Simulation summary

tetragonal Ca$_4$Zr$_3$O$_{10}$ (I4/mmm) by HSE => heat of formation -3.26 eV/atom
CuIn5 (P4/mmm) by r2SCAN+SOC (remark: doubtful: it includes the strain energy of another functional's geometry) => heat of formation 0.05 eV/atom
cubic Sr$_2$ScNbO$_6$ (Fm-3m) by LDA => atomic volume 12.7 Å^3/atom
monoclinic SrNiP$_6$ (C2/m) by WC => atomic volume 19.0 Å^3/atom
orthorhombic Co$_2$PtPd (Pmmm) by EAM (force field) => G$_{VRH}$ 66.18 GPa, Hill-averaged Young's modulus 180.6 GPa, Poisson's ratio from the Hill-averaged bulk and shear moduli 0.365, aggregate compressional wave velocity V$_P$ 4.809 km s⁻¹, transverse sound velocity v$_t$ of the polycrystalline aggregate 2.220 km s⁻¹, elastic Debye temperature θ$_D$ 317.0 K
tetragonal CaNi$_2$As$_2$ (P4/nmm) by r²SCAN (remark: doubtful) => density of states within about 0.2 eV of the Fermi energy 0.583 states/eV per atom
tetragonal Ba$_2$Pt$_4$GeSb$_3$ (P-4m2), +2.4% biaxial strain in (110), no Poisson relaxation by MACE-MPA-0 (machine-learned potential) => strain-induced change in total energy 11.76 meV per atom, average in-plane stress (tensile positive) 2.992 GPa
Fe2CrCSn (P4/mmm) by rVV10 (remark: doubtful) => transverse sound velocity v$_t$ of the polycrystalline aggregate 3.360 km s⁻¹, elastic Debye temperature θ$_D$ 485.7 K
rhombohedral BaLi$_4$Sb$_2$ (R-3m), +6.75% shear deformation between [0001] and [11-20] by PET-OMat-S+D3(BJ) (machine-learned potential) => strain-induced change in total energy 5.872 meV per atom, τ$_{shear}$ 1.175 GPa
tetragonal RbCuC$_2$ (P4$_2$/mmc) by HSE => atomic volume 26.0 Å^3/atom; vs lab value: volume = 25.13 Å³/atom (diffraction)
Mn2HgCdS4 (I-42m) by r²SCAN => heat of formation -0.79 eV/atom
monoclinic C$_2$N$_4$O$_4$S$_3$ (C2/c), at 3 GPa by SCAN+rVV10 => calculated band gap 1.65 eV
C18H8N4O2 (C2/m), +2% uniaxial strain along [100], other dimensions held by r2SCAN+D3(BJ) (remark: doubtful) => conduction-band effective mass 1.47 mₑ
tetragonal Pb$_3$Zn$_3$S$_2$Te$_4$ (P4mm) by r²SCAN => atomic volume 28.5 Å^3/atom
monoclinic Cu$_2$CdGeS$_3$Se (Cm) by HSE => bulk modulus B$_0$ 68 GPa
L10 NiFe, +1.12% shear deformation between [100] and [001] by OFR2 => magnetic moment per atom 1.63 μB per atom; vs lab value: unstrained Fe0.5Ni0.5 (alloy, Fm-3m): saturation moment per atom = 1.69 μB (experimental value quoted from Swartzendruber et al.)
hexagonal LaGa$_2$ (P6/mmm), uniaxial [1-100] strain of -2% by HSE => atomic volume 23.7 Å^3/atom; vs lab value: unstrained LaGa2 (P6/mmm): volume = 23.72 Å³/atom (293 K, diffraction)
tetragonal Ti$_2$Co$_5$NiAl$_4$ (I4/mmm) by rev-vdW-DF2 (remark: doubtful: it includes the strain energy of another functional's geometry) => heat of formation -0.58 eV/atom
MnFe3Ni8 (Fmmm), +4.5% shear strain between [001] and [010] by GGA-PBEsol => magnetic moment per atom 1.32 μB per atom
monoclinic Ta$_2$P$_3$ (C2/m) by rev-vdW-DF2 => density of states within about 0.2 eV of the Fermi energy 0.503 states/eV per atom
Cs2CaCd2Te4 (C2/m) by r²SCAN => calculated band gap 1.94 eV
cubic hafnium(IV) nitride by HSE => atomic volume 10.7 Å^3/atom; vs lab value: volume = 10.75 Å³/atom (diffraction)
orthorhombic AlGaS$_2$Se (Cmc2$_1$) by r²SCAN (remark: doubtful: it includes the strain energy of another functional's geometry) => heat of formation -0.97 eV/atom
rhombohedral Mg$_3$CdZn$_3$O$_7$ (R3m), +2.4% biaxial strain in (0001), no Poisson relaxation by GGA-PBEsol => conduction-band effective mass 0.19 mₑ
rhombohedral HgCd$_4$Te$_5$ (R3m) by r2SCAN+rVV10 => conduction-band effective mass 0.06 mₑ
tetragonal strontium hafnate (I4/mcm), uniaxial [110] strain of -0.75% by SCAN+rVV10 => conduction-band effective mass 0.61 mₑ
orthorhombic PbCd$_3$SeTe$_3$ (Pmm2), +0.5% isotropic strain within the (001) plane by HLE17 (remark: doubtful) => directionally averaged hole effective mass (harmonic mean) 1.155 mₑ
trigonal Ti$_3$CrAl$_2$C$_2$ (P3m1) by r²SCAN => calculated band gap 0.00 eV
hexagonal NaInAsH (P6$_3$mc) by LDA (VWN) => calculated band gap 0.71 eV
TbTe (Fm-3m), +2% biaxial strain in the (110) plane by MACE-MPA-0 (machine-learned potential) => atomic volume 30.1 Å^3/atom; vs lab value: unstrained TbTe (Fm-3m): volume = 28.40 Å³/atom (diffraction)
rhombohedral Ba$_2$IrAl (R3m) by r²SCAN => density of states within about 0.2 eV of the Fermi energy 0.994 states/eV per atom, mean Fermi velocity ⟨v$_F$⟩ 2.452 10⁵ m/s
triclinic WOBr$_2$I$_2$ (P1) by rev-vdW-DF2 => atomic volume 28.7 Å^3/atom